Computed values

formula & space group & system & theory & remark & result & measured \\
\hline
tetragonal zinc tetraphosphide & P4$_{1}$2$_{1}$2 & -1.2% uniaxial strain parallel to [100] & DFT (PBEsol) & - & unit cell dimension c 14.43 Å; volumetric mass density 3.561 g/cm^3; nearest-neighbor distance averaged over all atoms 2.241 Å; distance from zinc to the closest atom in its first coordination shell 2.492 Å; longest Zn–X distance (X = first-shell neighbor) 2.712 Å; average Poisson strain 0.361 % & unstrained ZnP4 (P41212): a = 5.015, c = 14.54 Å \\
tetragonal Fe$_{2}$CoNi & P4/mmm & (001) in-plane biaxial strain of +1% & DFT (PBE) & doubtful & unit cell dimension c 5.429 Å & - \\
trigonal HfSSe & P-3m1 & - & PBE+D3(BJ) & doubtful & unit cell dimension c 11.84 Å & c = 6.006 Å (CdI2 type) \\
TaZr2N3 & I4/mmm & +1.5% uniaxial strain along [100] & r2SCAN meta-GGA & - & unit cell dimension c 13.55 Å; volumetric mass density 9.652 g/cm^3; nearest-neighbor distance averaged over all atoms 2.230 Å; distance from tantalum to the closest atom in its first coordination shell 2.241 Å; longest Ta–X distance (X = first-shell neighbor) 2.269 Å; average Poisson strain -0.503 % & - \\
InGa3Te4 & P3m1 & +1% uniaxial strain along [1-100] & PBE+D3(BJ) & doubtful & unit cell dimension c 33.44 Å & - \\
NbNi9Al2 & P4/mmm & -0.75% uniaxial strain along [100] & DFT (PBEsol) & - & unit cell dimension c 10.59 Å; volumetric mass density 8.353 g/cm^3; nearest-neighbor distance averaged over all atoms 2.485 Å; distance from niobium to the closest atom in its first coordination shell 2.517 Å; longest Nb–X distance (X = first-shell neighbor) 2.545 Å; average Poisson strain 0.276 % & - \\
LiOH & P4/nmm & - & PBE+D3(BJ) & doubtful & unit cell dimension c 4.094 Å & a = 3.55, c = 4.33 Å (PH4I type (B10)) \\
trigonal Mo$_{2}$Cr$_{2}$CN$_{3}$ & P3m1 & (10-10) in-plane biaxial strain of +1% & DFT (PBE) & doubtful & unit cell dimension c 10.94 Å; volumetric mass density 7.758 g/cm^3; nearest-neighbor distance averaged over all atoms 2.089 Å; distance from carbon to the closest atom in its first coordination shell 2.051 Å; longest C–X distance (X = first-shell neighbor) 2.186 Å; out-of-plane strain ε$_{⊥}$ for the (10-10) orientation -0.557 % & - \\
alpha-InI$_{3}$O$_{9}$ & - & - & DFT (PBEsol) & doubtful & unit cell dimension c 5.179 Å & a = 9.541, c = 5.266 Å (293 K, diffraction) \\
rhombohedral ordered Mg$_{0.5}$Zn$_{0.5}$O & R3m & (10-10) in-plane biaxial strain of -2% & DFT (PBE) & - & unit cell dimension c 15.59 Å; volumetric mass density 4.202 g/cm^3; nearest-neighbor distance averaged over all atoms 1.976 Å; distance from magnesium to the closest atom in its first coordination shell 1.973 Å; longest Mg–X distance (X = first-shell neighbor) 1.980 Å; out-of-plane strain ε$_{⊥}$ for the (10-10) orientation 1.951 % & - \\
orthorhombic AgInBi & Imm2 & - & DFT (PBEsol) & doubtful & unit cell dimension c 10.58 Å & - \\
orthorhombic BaPbTi$_{2}$O$_{6}$ & Pmm2 & - & DFT (PBE) & doubtful & unit cell dimension c 4.604 Å; average distance from the Pb site to its 4 nearest neighbors 2.476 Å & - \\
hexagonal Ga$_{2}$SbBr & P-6m2 & - & rev-vdW-DF2 & doubtful & unit cell dimension c 20.03 Å & - \\
tetragonal Ti$_{2}$CoCu & P4/mmm & (100) in-plane biaxial strain of +0.5% & DFT (PBEsol) & - & unit cell dimension c 6.255 Å; volumetric mass density 6.803 g/cm^3; nearest-neighbor distance averaged over all atoms 2.566 Å; distance from copper to the closest atom in its first coordination shell 2.637 Å; longest Cu–X distance (X = first-shell neighbor) 3.128 Å; out-of-plane strain ε$_{⊥}$ for the (100) orientation -0.800 % & - \\
trigonal HfMoN$_{2}$ & P-3m1 & (10-10) in-plane biaxial strain of -3% & DFT (PBE) & - & unit cell dimension c 5.621 Å; volumetric mass density 11.85 g/cm^3; nearest-neighbor distance averaged over all atoms 2.200 Å; distance from nitrogen to the closest atom in its first coordination shell 2.192 Å; longest N–X distance (X = first-shell neighbor) 2.232 Å; out-of-plane strain ε$_{⊥}$ for the (10-10) orientation 2.363 % & - \\
rhombohedral Sb & R-3m & -0.75% biaxial strain in the (10-10) plane & DFT (PBEsol) & - & unit cell dimension c 10.97 Å; volumetric mass density 6.827 g/cm^3; nearest-neighbor distance averaged over all atoms 2.923 Å; distance from antimony to the closest atom in its first coordination shell 2.923 Å; longest Sb–X distance (X = first-shell neighbor) 3.281 Å; out-of-plane strain ε$_{⊥}$ for the (10-10) orientation 0.694 % & unstrained Sb (A7, R-3m): a = 4.307, c = 11.273 Å (299 K); unstrained Sb (R-3m): density = 6691 kg/m³ (293 K) \\